Computed values

compound, space group, system, functional, remark, result, measured
YPS₄, "I4̄, No. 82", -, GGA-PBEsol, -, hole mass (harmonic mean over directions) 0.564 m_e; shear modulus (Hill average) 17.02 GPa; Young's modulus (Hill average) 43.02 GPa; elastic constant C11 67.65 GPa; elastic constant C12 15.00 GPa, -
GeSiC2, R3m, +0.8% biaxial strain in the (0001) plane, GFN1-xTB (tight binding), -, "hole mass (harmonic mean over directions) 0.463 m_e; energy relative to the unstrained cell 1.949 meV/atom; mean in-plane stress, positive in tension 3.165 GPa", -
rocksalt CsF, -, (001) in-plane biaxial strain of -3%, r²SCAN, -, "hole mass (harmonic mean over directions) 1.688 m_e; mean in-plane stress, positive in tension -2.234 GPa", -
BN, "F4̄3m, No. 216", (110) in-plane biaxial strain of +1%, GGA-PBE, -, hole mass (harmonic mean over directions) 0.522 m_e, -
hexagonal Na3Sb, P63/mmc, -, r²SCAN, -, hole mass (harmonic mean over directions) 0.352 m_e, -
rocksalt NaBr, -, under an applied pressure of 6 GPa, GGA-PBE, -, hole mass (harmonic mean over directions) 0.853 m_e; shear modulus (Hill average) 18.21 GPa; Young's modulus (Hill average) 48.09 GPa; elastic constant C11 96.41 GPa; elastic constant C12 18.84 GPa, "NaBr (Fm-3m) at ambient pressure: shear modulus 11.4 GPa, Young's modulus 29 GPa, C11 48 GPa (4.2 K); NaBr (rock-salt, Fm-3m) at ambient pressure: C12 9.7 GPa (single crystal, 293 K)"
KAs4O6Br, P6/mmm, on the lattice of KAs4O6Cl, GGA-PBEsol, -, hole mass (harmonic mean over directions) 0.996 m_e, -
KO₃Br, "R3m, No. 160", (0001) in-plane biaxial strain of +3.6%, LDA, -, "hole mass (harmonic mean over directions) 1.940 m_e; energy relative to the unstrained cell 6.813 meV/atom; mean in-plane stress, positive in tension 1.869 GPa", -
B₂AsSb, "R3m, No. 160", -, GGA-PBE, -, hole mass (harmonic mean over directions) 0.229 m_e, -
Al₂AsSb, "P4̄m2, No. 115", under an applied pressure of 2 GPa, r²SCAN, -, hole mass (harmonic mean over directions) 0.233 m_e, -
rocksalt BaTe, "Fm3̄m, No. 225", (001) in-plane biaxial strain of -1%, r²SCAN, -, "hole mass (harmonic mean over directions) 0.424 m_e; energy relative to the unstrained cell 2.414 meV/atom; mean in-plane stress, positive in tension -0.853 GPa", -
NaO3Br, R3m, -, GGA-PBEsol, -, hole mass (harmonic mean over directions) 0.921 m_e, -
Cu2O, Pn-3m, at 16 GPa, LDA, -, hole mass (harmonic mean over directions) 0.243 m_e, "Cu2O (cuprite, Pn-3m) at ambient pressure: hole mass 0.58 m_e"
rhombohedral NaN₃, -, [0001] axis strained uniaxially by +1%, mBJ, -, hole mass (harmonic mean over directions) 2.984 m_e, -
cubic diamond (C), -, (001) in-plane biaxial strain of +1.6%, WC, -, "hole mass (harmonic mean over directions) 0.338 m_e; energy relative to the unstrained cell 10.04 meV/atom; mean in-plane stress, positive in tension 17.02 GPa", "unstrained C (diamond, Fd-3m): hole mass 1.1 m_e (300 K)"
ZrO2, P42/nmc, -, GGA-PBE, doubtful, hole mass (harmonic mean over directions) 1.478 m_e, -